Simulation summary

Q: What does PBEsol give for half-Heusler YPdSb (F-43m) (-2.4% equibiaxial strain in (001))?
A: The volume is 22.4 Å³/atom.

Q: What does HSE06 give for hexagonal molybdenum phosphide?
A: The volume is 14.1 Å³/atom.
In experiments on it, the volume is 14.35 Å³/atom (diffraction).

Task: estimate the GFN1-xTB (tight binding) result for wurtzite SiGe (P63mc) (at 4 GPa).
Answer: volume 22.1 Å³/atom

Q: What does TM give for AcCuOTe (P4/nmm)?
A: The volume is 21.0 Å³/atom.

Task: estimate the PET-OMat-S+D3(BJ) (machine-learned potential) result for 4H-tin(IV) sulfide (P63mc) (uniaxially strained by -2.4% along [11-20]).
Answer: volume 22.4 Å³/atom

Task: estimate the HSEsol result for NaN3 (R-3m).
Answer: volume 14.4 Å³/atom

Q: What does r²SCAN+D3(BJ) give for 3R-niobium disulphide?
A: The volume is 19.4 Å³/atom.

Task: estimate the LDA result for NbMo3 (P4/mmm).
Answer: volume 15.4 Å³/atom

Task: estimate the LDA result for calcium silicon nitride (CaSiN2) (I-42d).
Answer: volume 11.6 Å³/atom
Experimentally, CaSiN2 (Pbca) has a volume of 12.11 Å³/atom (150 K, diffraction).

Q: What does N12 give for AgRbK2OI2 (I4mm)?
A: The volume is 35.5 Å³/atom.

Q: What does WC give for LaScNi2Sn2 (P-3m1)?
A: The volume is 20.3 Å³/atom.

Q: What does PET-OMAD-S (machine-learned potential) give for Mg3Sn2Te5 (C2/m)?
A: The volume is 27.8 Å³/atom.